Simulation summary

Crystal	Space group	Method	Volume per atom [A^3/atom]	experiment
strontium palladium tin oxide (Sr₂₃PdSn₄O₃₂)	No. 65	r2SCANh	17	-
Sc₁₆ZrGe₁₅O₅₆	No. 166	r²SCAN	10	-
intermetallic LaIr₂Zn₂	No. 123	r²SCAN	19	-
samarium manganese silicide (SmMnSi₂)	No. 63	r²SCAN	18	-
Ag16CuHg8Sn7Se8S24	Cm	r2SCAN+rVV10	25	-
intermetallic YGa₃	No. 194	r²SCAN	19	-
cesium copper sulfide (CsCu₅S₃)	No. 51	r²SCAN	19	volume 18.95 Å³/atom (diffraction)
YAgTe2	P3m1	r2SCAN+rVV10	31	-
PbTi₇(CO₃)₁₆	No. 2	r2SCANh	12	-
scandium gallium selenide (ScGa₃₅Se₃₆)	No. 156	HSE06+D3	24	-
Al₂SbP	No. 122	HSEsol	24	-
Ag₂InBSe₄	No. 82	HSE06	24	-
rubidium lithium aluminum hydride (Rb₂LiAlH₆)	No. 164	r2SCANh	15	-
magnesium cadmium selenide (MgCd₄Se₅)	No. 82	HSE06	28	-
Y3C	Immm	r2SCAN+rVV10	26	-
scandium selenide (Sc₅Se₃)	No. 62	r2SCAN+rVV10	19	-
magnesium silicide (MgSi)	No. 11	r²SCAN	19	-
KAsO₃	No. 19	r²SCAN	18	KAsO3 (P21/c): volume 17.39 Å³/atom (300 K, diffraction)
intermetallic VFe₂Be	No. 225	r²SCAN	10	-
Li₁₆Fe₈CrB₇O₃₂	No. 5	HSE06	10	-
lutetium hafnium nitride (LuHfN₂)	No. 166	r²SCAN	12	-
lanthanum palladium antimonide (LaPd₂Sb₂)	No. 129	r²SCAN	23	-
nickel selenide (Ni₃Se₈)	No. 148	r2SCAN+rVV10	19	-
V8Ga	C2/m	r²SCAN	14	-